Simulation summary

* KScZr$_{2}$O$_{6}$ in Amm2: DFT-r2SCAN hole mass (harmonic mean over directions) 1.804 m_e
* TaNbO$_{5}$ in Pm: DFT-PBE calculated smallest direct gap 2.441 eV
* ordered InP$_{0.5}$As$_{0.5}$ in P-4m2: DFT-PBE volume 28.0 Å³ per atom
* Ti$_{3}$Mo$_{2}$Cu$_{5}$ in P3m1, pressurized to 10 GPa: DFT-PBEsol volume 13.1 Å³ per atom
* delta-AuSn in P63/mmc: DFT-PBE volume 23.9 Å³ per atom [expt.: volume 22.35 Å³/atom (diffraction)]
* ThCo$_{2}$Ge$_{2}$ in P4/nmm, alternating spin-up and spin-down (100) planes: DFT-PBEsol volume 16.0 Å³ per atom
* Sc$_{3}$V$_{3}$Bi$_{2}$ in Amm2: PET-OMat-S (machine-learned potential) volume 20.4 Å³ per atom
* PbSn4Se5 in I4/mmm: PET-MAD-S 1.6 (machine-learned potential) volume 27.9 Å³ per atom